Computed values

When As$_{5}$P$_{3}$ (P3m1) is calculated with optPBE-vdW, the formation energy is 0.1 eV/atom. We ran DFT-r2SCAN on MgZrPd2 (P4/mmm) (remark: doubtful: it includes the strain energy of another functional's geometry) and found that its formation energy is -0.7 eV/atom. We ran DFT-HSE06 on Ca$_{2}$AgCuS$_{4}$ (C2/m) and found that its formation energy is -1.1 eV/atom. When BeCdZn4S2TeSe3 (P1) is calculated with DFT-PBEsol, the formation energy is -0.6 eV/atom. We ran DFT-PBEsol on ordered Mg$_{0.5}$Cd$_{0.5}$O (I$\bar{4}$2d) and found that its formation energy is -1.9 eV/atom. We ran vdW-DF3-opt2 on In$_{5}$Ga$_{2}$As$_{3}$Sb$_{4}$ (R3m) (remark: doubtful: it includes the strain energy of another functional's geometry) and found that its formation energy is -0.1 eV/atom. When CaCuAs (P6$_{3}$/mmc) is calculated with DFT-HSE06, the formation energy is -0.9 eV/atom. When ScRh2CuB (P4/mmm, No. 123) is calculated with DFT (LDA), the formation energy is -0.6 eV/atom. We ran rSCAN on MgHgPb2P4 (I-4) (remark: doubtful: it includes the strain energy of another functional's geometry) and found that its formation energy is 0.0 eV/atom. When ZrAuZn$_{4}$ (P6/mmm) is calculated with DFT-HSE06, the formation energy is -0.3 eV/atom. When ordered Rh$_{2}$Ga$_{0.5}$Al$_{0.5}$Sn (Pmmm) is calculated with MACE-MPA-0 (machine-learned potential), the formation energy is -0.6 eV/atom. In the lab, Al2Te3 (phase not stated) shows a formation enthalpy of -78 kcal/mol (298 K, combustion microbomb calorimetry). We ran DFT-r2SCAN on Al2Te3 (I41md) and found that its formation energy is -0.5 eV/atom. Measurements on Al3Ni2 (P-3m1) find a formation enthalpy of -67.5 kcal/mol (298 K). We ran TM on delta-Al$_{3}$Ni$_{2}$ and found that its formation energy is -0.6 eV/atom. When ordered AlP$_{0.5}$As$_{0.5}$ (R3m) is calculated with DFT-r2SCAN, the formation energy is -0.7 eV/atom. When Ti3C2Al (P63/mmc) is calculated with DFT-r2SCAN, the formation energy is -0.9 eV/atom. We ran DFT-PBEsol on Pt$_{2}$CuAl (I4/mmm) and found that its formation energy is -0.7 eV/atom. We ran DFT-r2SCAN on scandium(III) selenide (C2/m) and found that its formation energy is -2.0 eV/atom. We ran RPA@r2SCAN on tungsten digermanide (I4/mmm) and found that its formation energy is 0.1 eV/atom. When NaLiZnSeS (Cm) is calculated with DFT-PBEsol, the formation energy is -1.0 eV/atom. We ran DFT-r2SCAN on CaMgAsBr (P4/nmm) and found that its formation energy is -1.4 eV/atom. We ran DFT-r2SCAN on Ta$_{3}$Zr$_{2}$CN$_{4}$ (P3m1) and found that its formation energy is -1.2 eV/atom. We ran DFT-HSE06 on Nb$_{3}$Rh (Pm$\bar{3}$n) and found that its formation energy is -0.4 eV/atom. When double perovskite LiBa$_{2}$ReO$_{6}$ is calculated with MACE-MPA-0+D3(BJ) (machine-learned potential), the formation energy is -2.6 eV/atom. In experiments on CaSi2O5 (P-1), the formation enthalpy is -2483 kJ/mol (by high-temperature oxide melt calorimetry). We ran r2SCAN+rVV10 on titanite-type CaSi2O5 (C2/c) and found that its formation energy is -3.2 eV/atom.